Relaxed structures from a DFT study of interstitial Au in GaN (P63mc)

They can include metastable forms and reference structures, such as a clean host or a free molecule. Learned potentials proposed many of the starting structures, and made any amorphous part.

A periodic cell (AuGa36N36, charge -1), relaxed in r2SCAN with forces of up to 0.15 eV/Å left:
73
Lattice="9.5516 0 0 4.7758 8.2719 0 0 0 10.3689" pbc="T T T"
Ga 6.373 1.819 0.009
Ga 8 4.569 0.028
N 9.082 2.023 1.647
Au 0.733 0.348 1.839
N 6.415 6.832 1.757
N 6.284 1.825 1.946
N 3.304 1.895 1.909
N 4.787 4.534 1.931
N 11.157 4.657 1.875
N 12.669 7.3 1.938
N 9.528 7.352 1.941
N 8.033 4.539 1.971
Ga 3.195 3.739 2.545
Ga 4.742 0.906 2.587
Ga 7.83 0.906 2.571
Ga 9.647 3.599 2.617
Ga 6.407 3.662 2.564
Ga 4.734 6.316 2.594
Ga 8.007 6.36 2.59
Ga 11.093 6.426 2.566
Ga 1.781 1.897 3.186
N 4.809 0.917 4.545
N 7.982 0.928 4.521
N 6.379 3.684 4.525
N 4.798 6.431 4.532
N 7.975 6.446 4.534
N 11.15 6.433 4.519
N 3.233 3.695 4.56
N 9.511 3.731 4.625
N 1.681 0.929 4.869
Ga 12.748 7.352 5.131
Ga 6.393 1.853 5.162
Ga 9.55 1.871 5.211
Ga 4.812 4.602 5.194
Ga 7.937 4.622 5.189
Ga 11.157 4.592 5.163
Ga 6.394 7.339 5.181
Ga 9.565 7.354 5.17
Ga 3.312 1.87 5.313
N 6.364 1.844 7.108
N 4.791 4.583 7.138
N 7.939 4.596 7.128
N 11.167 4.596 7.113
N 6.375 7.315 7.143
N 12.738 7.337 7.072
N 9.561 7.355 7.111
N 9.529 1.841 7.154
N 3.236 1.856 7.211
Ga 1.605 0.91 7.694
Ga 7.935 0.891 7.718
Ga 9.551 3.703 7.714
Ga 4.765 6.422 7.741
Ga 11.151 6.434 7.746
Ga 4.807 0.905 7.802
Ga 3.195 3.692 7.798
Ga 6.378 3.669 7.793
Ga 7.984 6.417 7.751
N 1.603 0.896 9.638
N 7.907 0.872 9.636
N 9.573 3.719 9.636
N 4.782 0.904 9.728
N 3.192 3.671 9.727
N 6.39 3.663 9.74
N 4.749 6.399 9.672
N 8.027 6.386 9.673
N 11.146 6.441 9.683
Ga 9.487 1.871 10.153
Ga 6.407 7.246 10.211
Ga 11.15 4.609 10.324
Ga 12.731 7.337 10.345
Ga 3.172 1.817 10.359
Ga 4.787 4.579 10.364
Ga 9.562 7.346 10.36

A periodic cell (AuGa70N70, charge -1), relaxed in r2SCAN:
141
Lattice="9.5516 5.5146 -5.1844 3.1839 11.0292 5.1844 11.1435 -2.7573 5.1844" pbc="T T T"
Au 10.231 5.863 -3.276
N 7.86 4.518 -3.243
Ga 9.466 3.512 -2.581
Ga 6.298 3.626 -2.586
Ga 7.77 6.409 -2.592
Ga 11.384 7.443 -2.038
N 1.597 0.911 -0.682
N 11.132 11.935 -0.651
N 6.356 3.662 -0.634
N 9.541 3.655 -0.646
N 12.743 3.668 -0.647
N 15.907 3.666 -0.643
N 7.951 6.428 -0.645
N 14.367 6.433 -0.612
N 9.498 9.229 -0.565
N 12.785 9.218 -0.6
N 11.225 6.45 -0.365
Ga 3.177 1.834 0.028
Ga 6.361 1.829 0.022
Ga 9.541 1.821 -0.005
Ga 12.739 1.835 -0.018
Ga 4.773 4.591 0.003
Ga 7.954 4.588 -0.009
Ga 11.148 4.58 -0.013
Ga 14.323 4.592 0.002
Ga 17.506 4.578 0.003
Ga 15.961 7.346 0.014
Ga 6.357 7.351 -0.008
Ga 9.534 7.373 0.036
Ga 7.931 10.134 0.018
Ga 11.136 10.095 0.002
Ga 14.366 10.13 0.023
Ga 12.722 12.846 -0.006
Ga 12.852 7.382 0.148
N 20.174 4.785 1.698
N 14.338 15.11 1.794
N 9.555 1.832 1.935
N 12.738 1.841 1.927
N 15.88 1.825 1.949
N 3.415 1.957 1.933
N 7.966 4.59 1.945
N 14.278 4.601 1.948
N 17.361 4.593 1.949
N 6.381 7.36 1.939
N 12.68 12.739 1.941
N 9.522 12.83 1.95
N 4.783 -0.919 1.958
N 6.427 1.835 1.969
N 11.122 4.572 1.952
N 4.842 4.662 1.951
N 9.527 7.344 1.984
N 15.938 7.348 1.963
N 19.139 7.364 1.979
N 7.947 10.118 1.966
N 11.13 10.062 1.96
N 14.346 10.099 1.973
N 17.525 10.087 1.953
N 15.961 12.804 1.956
N 12.775 7.364 2.055
Ga 11.149 0.933 2.548
Ga 4.832 0.921 2.611
Ga 7.991 0.909 2.606
Ga 14.304 0.908 2.593
Ga 6.384 3.672 2.598
Ga 9.545 3.662 2.595
Ga 12.706 3.676 2.582
Ga 15.834 3.659 2.597
Ga 3.238 3.817 2.569
Ga 7.95 6.418 2.598
Ga 11.139 6.42 2.562
Ga 14.362 6.419 2.623
Ga 17.544 6.429 2.586
Ga 20.793 6.383 2.624
Ga 4.795 6.477 2.599
Ga 6.38 9.186 2.568
Ga 9.53 9.177 2.597
Ga 12.743 9.21 2.619
Ga 15.935 9.18 2.599
Ga 19.117 9.179 2.592
Ga 7.934 11.939 2.606
Ga 11.094 11.885 2.594
Ga 14.337 11.938 2.584
Ga 17.536 11.913 2.587
Ga 15.966 14.65 2.596
N 9.497 -1.888 4.464
N 14.328 0.916 4.537
N 11.16 0.962 4.477
N 9.556 3.661 4.546
N 12.735 3.697 4.522
N 15.908 3.667 4.545
N 7.963 6.415 4.547
N 11.137 6.428 4.524
N 17.505 6.43 4.543
N 3.146 9.157 4.496
N 6.417 9.16 4.502
N 9.547 9.186 4.549
N 15.919 9.187 4.549
N 19.089 9.201 4.543
N 7.958 11.945 4.55
N 11.129 11.94 4.542
N 14.325 11.948 4.538
N 17.51 11.943 4.536
N 20.673 11.929 4.532
N 7.994 0.905 4.558
N 6.387 3.669 4.552
N 4.789 6.447 4.551
N 14.336 6.424 4.561
N 12.731 9.198 4.562
Ga 11.061 -0.883 5.026
Ga 4.791 10.011 5.064
Ga 9.584 1.827 5.219
Ga 12.742 1.861 5.156
Ga 7.976 4.583 5.19
Ga 11.14 4.597 5.173
Ga 14.323 4.586 5.189
Ga 6.386 7.346 5.198
Ga 9.552 7.345 5.172
Ga 12.728 7.343 5.151
Ga 15.921 7.347 5.18
Ga 7.962 10.113 5.189
Ga 11.13 10.108 5.184
Ga 14.328 10.11 5.176
Ga 17.51 10.115 5.177
Ga 20.685 10.095 5.182
Ga 22.264 12.844 5.166
Ga 19.095 12.86 5.182
N 12.768 1.946 7.076
N 11.132 4.617 7.125
N 14.341 4.611 7.132
N 12.723 7.34 7.097
N 15.921 7.35 7.131
N 9.552 7.353 7.126
N 11.13 10.11 7.127
N 14.32 10.108 7.125
N 17.506 10.11 7.124
Ga 14.313 6.439 7.741
Ga 12.714 9.17 7.722
Ga 15.922 9.192 7.749
Ga 12.728 3.721 7.763
Ga 11.135 6.438 7.766
Ga 9.551 9.182 7.777

A periodic cell (AuGa36N36, charge -1), relaxed in HSE06 with forces of up to 0.23 eV/Å left:
73
Lattice="9.5516 0 0 4.7758 8.2719 0 0 0 10.3689" pbc="T T T"
Ga 6.373 1.822 0.015
Ga 8 4.572 0.031
N 9.093 2.008 1.658
Au 0.718 0.346 1.822
N 6.406 6.861 1.758
N 3.299 1.9 1.916
N 4.79 4.539 1.924
N 11.154 4.663 1.87
N 12.674 7.309 1.935
N 9.527 7.357 1.941
N 6.28 1.823 1.953
N 8.031 4.549 1.971
Ga 3.197 3.752 2.535
Ga 4.737 0.909 2.592
Ga 7.828 0.911 2.576
Ga 9.647 3.599 2.613
Ga 6.41 3.664 2.558
Ga 4.737 6.314 2.591
Ga 7.999 6.37 2.587
Ga 11.097 6.43 2.56
Ga 1.785 1.885 3.187
N 7.982 0.927 4.528
N 6.378 3.679 4.522
N 4.798 6.428 4.531
N 7.977 6.445 4.534
N 11.152 6.427 4.516
N 4.807 0.918 4.554
N 3.231 3.686 4.554
N 9.513 3.724 4.626
N 1.683 0.93 4.864
Ga 12.748 7.348 5.133
Ga 6.392 1.851 5.168
Ga 9.55 1.869 5.224
Ga 4.809 4.597 5.185
Ga 7.94 4.618 5.183
Ga 11.157 4.586 5.163
Ga 6.395 7.339 5.178
Ga 9.569 7.35 5.168
Ga 3.311 1.869 5.326
N 6.364 1.841 7.115
N 4.794 4.58 7.129
N 7.94 4.593 7.124
N 11.168 4.594 7.113
N 6.375 7.313 7.14
N 12.738 7.336 7.074
N 9.563 7.355 7.112
N 9.53 1.837 7.165
N 3.237 1.855 7.221
Ga 1.607 0.905 7.703
Ga 7.935 0.889 7.723
Ga 9.553 3.703 7.716
Ga 4.766 6.416 7.734
Ga 7.985 6.415 7.745
Ga 11.152 6.43 7.742
Ga 4.807 0.903 7.807
Ga 3.199 3.694 7.795
Ga 6.379 3.669 7.79
N 1.598 0.898 9.646
N 7.905 0.872 9.639
N 9.572 3.718 9.638
N 4.78 0.908 9.735
N 3.193 3.672 9.725
N 6.394 3.662 9.736
N 4.748 6.398 9.664
N 8.027 6.388 9.668
N 11.148 6.443 9.679
Ga 9.48 1.873 10.163
Ga 6.405 7.24 10.207
Ga 11.151 4.611 10.321
Ga 12.733 7.336 10.342
Ga 3.167 1.821 10.365
Ga 4.791 4.579 10.356
Ga 9.564 7.346 10.358

A periodic cell (AuGa36N36, charge +3), relaxed in DD-RSH-CAM with forces of up to 0.34 eV/Å left:
73
Lattice="9.5516 0 0 4.7758 8.2719 0 0 0 10.3689" pbc="T T T"
Ga 4.777 4.569 0.003
N 9.137 2.278 1.576
Au 9.767 0.486 1.747
N 6.368 1.854 1.933
N 7.917 4.647 1.944
N 6.38 7.241 1.947
N 12.756 7.309 1.948
N 3.243 1.821 1.958
N 4.758 4.52 1.959
N 11.14 4.564 1.951
N 9.571 7.357 1.966
Ga 4.838 0.928 2.592
Ga 3.173 3.645 2.624
Ga 6.372 3.68 2.607
Ga 9.501 3.812 2.649
Ga 8.023 6.382 2.632
Ga 11.082 6.36 2.636
Ga 4.778 6.247 2.697
Ga 7.614 0.804 2.81
Ga 2.195 0.689 2.966
N 4.775 0.917 4.545
N 6.37 3.667 4.547
N 11.149 6.424 4.547
N 7.938 0.896 4.637
N 3.19 3.658 4.562
N 9.555 3.666 4.551
N 4.785 6.403 4.593
N 7.971 6.443 4.559
N 1.649 0.884 4.707
Ga 9.557 1.837 5.197
Ga 6.337 1.863 5.248
Ga 4.779 4.559 5.233
Ga 7.945 4.588 5.193
Ga 11.165 4.583 5.198
Ga 12.74 7.299 5.238
Ga 9.565 7.357 5.216
Ga 3.244 1.874 5.306
Ga 6.37 7.283 5.282
N 9.543 1.839 7.144
N 7.936 4.6 7.114
N 11.167 4.596 7.121
N 9.558 7.35 7.149
N 3.194 1.834 7.21
N 6.342 1.84 7.161
N 4.773 4.57 7.165
N 6.364 7.324 7.197
N 12.737 7.318 7.155
Ga 1.593 0.905 7.744
Ga 7.927 0.892 7.709
Ga 9.551 3.729 7.682
Ga 4.779 0.902 7.817
Ga 3.182 3.677 7.812
Ga 6.369 3.674 7.796
Ga 4.768 6.397 7.791
Ga 7.982 6.418 7.773
Ga 11.137 6.418 7.777
N 9.557 3.8 9.608
N 1.566 0.927 9.734
N 7.926 0.898 9.654
N 6.381 3.675 9.748
N 4.78 6.408 9.747
N 7.995 6.434 9.72
N 11.146 6.431 9.736
N 4.772 0.915 9.763
N 3.18 3.666 9.762
Ga 9.473 1.969 9.984
Ga 6.404 7.299 10.247
Ga 6.373 1.835 10.328
Ga 11.149 4.599 10.345
Ga 12.728 7.336 10.276
Ga 3.174 1.828 10.351
Ga 7.962 4.607 10.351
Ga 9.566 7.353 10.36

A periodic cell (AuGa36N36, charge -1), relaxed in DD-RSH-CAM:
73
Lattice="9.5516 0 0 4.7758 8.2719 0 0 0 10.3689" pbc="T T T"
Ga 6.372 1.819 0.01
Ga 8 4.571 0.029
N 9.086 2.016 1.65
Au 0.722 0.353 1.821
N 6.408 6.854 1.757
N 6.282 1.824 1.949
N 3.298 1.9 1.918
N 4.786 4.538 1.929
N 11.154 4.663 1.871
N 12.677 7.31 1.937
N 9.527 7.356 1.942
N 8.029 4.545 1.972
Ga 3.193 3.749 2.536
Ga 4.741 0.911 2.587
Ga 7.829 0.916 2.571
Ga 9.648 3.597 2.613
Ga 6.407 3.663 2.56
Ga 4.742 6.314 2.591
Ga 8.001 6.365 2.586
Ga 11.099 6.431 2.559
Ga 1.794 1.874 3.187
N 7.982 0.927 4.526
N 6.378 3.681 4.525
N 4.8 6.429 4.533
N 7.975 6.446 4.535
N 11.153 6.428 4.518
N 4.807 0.917 4.552
N 3.23 3.684 4.557
N 9.511 3.726 4.628
N 1.686 0.933 4.863
Ga 12.748 7.349 5.131
Ga 6.392 1.851 5.164
Ga 9.55 1.87 5.22
Ga 4.808 4.596 5.188
Ga 7.939 4.619 5.184
Ga 11.156 4.585 5.162
Ga 6.396 7.341 5.183
Ga 9.569 7.35 5.167
Ga 3.315 1.867 5.33
N 6.364 1.842 7.112
N 4.792 4.579 7.135
N 7.939 4.593 7.126
N 11.169 4.594 7.115
N 6.375 7.314 7.145
N 12.739 7.335 7.074
N 9.563 7.354 7.112
N 9.53 1.838 7.16
N 3.237 1.854 7.222
Ga 1.605 0.908 7.704
Ga 7.936 0.89 7.719
Ga 9.552 3.702 7.714
Ga 4.766 6.417 7.735
Ga 7.985 6.414 7.745
Ga 11.153 6.432 7.741
Ga 4.809 0.904 7.804
Ga 3.198 3.692 7.799
Ga 6.379 3.668 7.79
N 1.595 0.896 9.648
N 7.904 0.872 9.635
N 9.572 3.721 9.636
N 4.779 0.907 9.732
N 3.192 3.67 9.73
N 6.392 3.663 9.74
N 4.749 6.397 9.667
N 8.028 6.388 9.67
N 11.148 6.444 9.68
Ga 9.475 1.877 10.157
Ga 6.407 7.238 10.208
Ga 11.15 4.612 10.32
Ga 12.732 7.338 10.34
Ga 3.166 1.817 10.363
Ga 4.788 4.578 10.359
Ga 9.564 7.346 10.357
